{"formula": "zinc blende Al0.83Sc0.17N with Ga on 33.3% of the cation sites", "case": "stress-free, one quasi-random Al24Ga16Sc8N48 cell", "xc": "r²SCAN", "a [Å]": 4.496}
{"formula": "cubic LiPtIn2", "sg": "Fm-3m, cubic", "xc": "RPBE", "lattice constant a [Å]": 6.688}
{"formula": "tetragonal TlCu4S3", "sg": "P4/mmm, tetragonal", "xc": "r²SCAN", "lattice constant a [Å]": 3.854, "lattice constant c [Å]": 9.424, "expt.": "a = 3.864 Å (4 K, neutron powder diffraction)"}
{"formula": "wurtzite AlN with Li on 4.17% of the cation sites and P on 4.17% of the cation sites", "case": "stress-free, one quasi-random Al44Li2P2N48 cell", "xc": "LDA", "remark": "not checked against measurements", "a [Å]": 3.083, "c [Å]": 4.935}
{"formula": "AlN (wurtzite), Mg content 16.7% and Zr content 16.7% of cation sites", "case": "zero pressure, one Al32Mg8Zr8N48 SQS", "xc": "PBEsol", "remark": "not checked against measurements", "a [Å]": 3.251, "c [Å]": 5.034}
{"formula": "TiO2 in its rutile form", "case": "(100) film at -1% biaxial strain, space group Pnnm, the ideal rutile cell's axes", "xc": "PBEsol", "remark": "not checked against measurements; its symmetry isn't settled", "lattice constant a [Å]": 4.649, "unit-cell dimension b [Å]": 4.547, "lattice constant c [Å]": 2.910, "V/Z [Å3]": 30.76}
{"formula": "RP-phase Sr2TiO4 with 1 Hf_Ti per 4 f.u.", "case": "stress-free P4/m structure, axes of the undistorted Ruddlesden-Popper cell, a ≤ b", "xc": "PBEsol", "remark": "not checked against measurements", "lattice constant a [Å]": 3.909, "unit-cell dimension b [Å]": 3.909, "lattice constant c [Å]": 12.632, "V/Z [Å3]": 96.49, "average cation–anion–cation bond angle between linked octahedra [°]": 171.5}
{"formula": "polar orthorhombic (Pca21) ZrO2 with Ti on 12.5% of the cation sites", "case": "(111) film, equibiaxial strain -2%, one SQS realization, cell contents Zr28Ti4O64", "xc": "r2SCAN+rVV10", "remark": "not checked against measurements", "a [Å]": 5.203, "cell length b [Å]": 4.980, "c [Å]": 5.018}
{"formula": "layered hexagonal (held flat) AlN with Sc on 25% of the cation sites", "case": "clamped to the wurtzite phase's (0001) plane at +3% biaxial strain, one quasi-random Al36Sc12N48 cell", "xc": "PBEsol", "remark": "not checked against measurements", "a [Å]": 3.323, "c [Å]": 4.324}
{"formula": "wurtzite Al0.67Sc0.33N with Zn on 8.33% of the cation sites and Si on 8.33% of the cation sites", "case": "stress-free, one quasi-random Al24Sc16Si4Zn4N48 cell", "xc": "PBEsol", "remark": "not checked against measurements", "a [Å]": 3.259, "c [Å]": 5.003}
{"formula": "TiO2 in its rutile form", "case": "(001) layer locked in plane to the IrO2 lattice, P42/mnm space group, parent rutile cell with b ≥ a", "xc": "PBEsol", "remark": "not checked against measurements", "lattice constant a [Å]": 4.472, "unit-cell dimension b [Å]": 4.472, "lattice constant c [Å]": 2.995, "V/Z [Å3]": 29.95}
{"formula": "rutile cell of 8 TiO2 formula units with 2 Ti replaced with Sc and 2 H inserted interstitially", "case": "lowest-energy config. found, stress = 0, SG P1, ideal rutile axes, a ≤ b", "xc": "LDA", "remark": "not checked against measurements", "lattice constant a [Å]": 4.496, "unit-cell dimension b [Å]": 4.728, "lattice constant c [Å]": 2.988, "V/Z [Å3]": 31.76, "largest departure of a unit-cell angle from 90° [°]": 0.4}
{"formula": "cubic rocksalt (B1) AlN with calcium and vanadium substituting 8.33% and 4.17% of the cations, respectively", "case": "zero pressure, one Al42Ca4V2N48 SQS", "xc": "LDA", "remark": "not checked against measurements", "a [Å]": 4.094}
{"formula": "anatase TiO2 with 1 Ga for Ti and 1 P for Ti in 16 formula units", "case": "lowest arrangement found, stress-free, space group P1, the ideal anatase cell's axes a ≤ b", "xc": "LDA", "remark": "not checked against measurements", "lattice constant a [Å]": 3.694, "unit-cell dimension b [Å]": 3.760, "lattice constant c [Å]": 9.576, "V/Z [Å3]": 33.26, "largest departure of a unit-cell angle from 90° [°]": 0.2}
{"formula": "polar orthorhombic (Pca21) ZrO2 with La on 6.25% of the cation sites and compensating vacancies on 1.56% of the O sites", "case": "(111) film at 0% biaxial strain, one quasi-random Zr30La2O63 cell", "xc": "r2SCAN+rVV10", "remark": "not checked against measurements", "a [Å]": 5.297, "cell length b [Å]": 5.088, "c [Å]": 5.134}
{"formula": "zinc blende ZnO with Ca on 50% of the cation sites", "case": "stress-free, one quasi-random Zn24Ca24O48 cell", "xc": "r²SCAN", "remark": "not checked against measurements", "a [Å]": 4.857}